Calculated properties

Formula; Symmetry; Case; expt.; Method; Theoretical band-gap energy [eV]
Al₂Ti₅; #12; at 6 GPa; -; r²SCAN; 0.00
Nb₂TaTiN₄; #99; on the lattice of HfTaNb2N4; -; LDA; 0.00
MoP₂; #36; -1.5% uniaxial strain along [100]; unstrained MoP2 (orthorhombic Cmc21): band gap = 0 eV (metallic, no gap); HSE12s; 0.00
K6Au4BrCl; I4/mmm; -; -; HSE06; 0.58